Calculations on BaSrTi2O6 (BST50) (No. 6) (at 2 GPa) with PBE0 yield a calculated smallest direct gap of 4.747 eV. When BaSrTi2O6 (alloy, Pm-3m) is measured, the smallest direct gap is 3.96 eV (film, optical transmittance).

With PBE0, we obtain for CdCl2 (cadmium chloride) (No. 137) a calculated smallest direct gap of 4.843 eV. Experiment gives CdCl2 (R-3m) a band gap of 6.4 eV (single crystal, near-normal-incidence reflectance).

With DFT-LDA, we obtain for Ga4Se3Te3 (Cm) a calculated band gap of 0.00 eV.

Calculations on MgO (magnesium oxide) with DFT (PBE) yield a mean electronic relative permittivity of 3.164. In experiments on it, the electronic permittivity is 2.95 (square of refractive index).

Calculations on ordered Cd0.25Zn0.75Te (No. 156) (+2.4% biaxial strain in the (0001) plane) with DFT (PBEsol) yield a mean electron mass of 0.08 electron masses.

Calculations on ScAl3O6 (No. 6) (on the lattice of GaAl3O6) with mBJ (remark: doubtful) yield a hole mass (harmonic mean over directions) of 2.788 m_e.

Calculations on InGaO3 (No. 148) with PET-OMat-S (machine-learned potential) yield a volume of 11.6 Å³ per atom. Experimentally, InGaO3 (P63/mmc) has a volume of 11.42 Å³/atom (diffraction).

Calculations on PbGe (F-43m) (+1.6% uniaxial strain along [111]) with DFT (PBEsol) yield a volume of 31.7 Å³ per atom.

With r2SCAN meta-GGA, we obtain for calcite-type nickel carbonate (+2% uniaxial strain along [11-20]) a volume of 9.0 Å³ per atom. Experimentally, unstrained NiCO3 (R-3c) has a volume of 8.98 Å³/atom (diffraction).

With DFT (PBE), we obtain for Pb2Nb2O7 (No. 227) (-1.6% biaxial strain in the (001) plane) an energy relative to the unstrained cell of 6.200 meV/atom and a mean in-plane stress, positive in tension of -4.159 GPa.

Calculations on HfTaC2 (No. 123) with rev-vdW-DF2 yield a bulk modulus of 295 GPa.

With r2SCAN meta-GGA, we obtain for Ru2FeSi (Fm-3m) (remark: doubtful) a density of states within about 0.2 eV of the Fermi level of 0.457 states/eV per atom.

Calculations on ScInAlN3 (No. 44) (-0.5% uniaxial strain along [100]) with DFT (PBE) yield an energy relative to the unstrained cell of 0.342 meV/atom and a uniaxial stress, positive in tension of -1.829 GPa.

With r2SCAN meta-GGA, we obtain for TiSiC2 (P63mc) (on the lattice of TaSiC2) a mean distance to the nearest neighbour of 1.965 Å and a mean distance from the Ti site to its 4 nearest neighbours of 2.046 Å.

With DFT (PBE), we obtain for ScGe (scandium monogermanide) (No. 63) a volume of 19.3 Å³ per atom.

With HSE06@PBE, we obtain for Ge3Si3N8 (P-6) (-0.75% biaxial strain in the (0001) plane) a calculated band gap of 4.74 eV.

With r2SCAN meta-GGA, we obtain for InGa2AlSb4 (No. 25) (at 2 GPa) a calculated smallest direct gap of 0.767 eV.

Calculations on Mg2AuIn (Pmm2) with PET-OMat-S (machine-learned potential) (remark: without LO-TO splitting) yield a top optical phonon of 257 cm⁻¹.

With DFT (PBE), we obtain for InGaNAs (No. 160) an energy of formation of 0.21 eV per atom.

Calculations on ordered WSi0.5Ge1.5 (No. 8) with revPBE (remark: doubtful: it includes the strain energy of another functional's geometry) yield an energy of formation of 0.42 eV per atom.

Calculations on ordered Hg0.25Zn0.75S (No. 156) (+0.75% biaxial strain in the (0001) plane) with DFT (PBE) yield a mean electron mass of 0.12 electron masses.

With DFT (PBEsol), we obtain for SrInVO4 (No. 107) (at 5 GPa) a density of states within about 0.2 eV of the Fermi level of 0.444 states/eV per atom.

Calculations on ZnSiO3 (zinc metasilicate) (No. 8) with PBE+D3(BJ) yield an energy of formation of -1.99 eV per atom. Experimentally, ZnSiO3 (phase not stated) has a formation enthalpy of -294.6 kcal/mol (298 K).

With RPBE, we obtain for Ti4C3N (Pm-3m) a density of states within about 0.2 eV of the Fermi level of 0.230 states/eV per atom, a shear modulus (Hill average) of 186.0 GPa, a Young's modulus (Hill average) of 446.4 GPa, an elastic constant C11 of 503.4 GPa, an elastic constant C12 of 120.4 GPa and an elastic constant C44 of 182.4 GPa.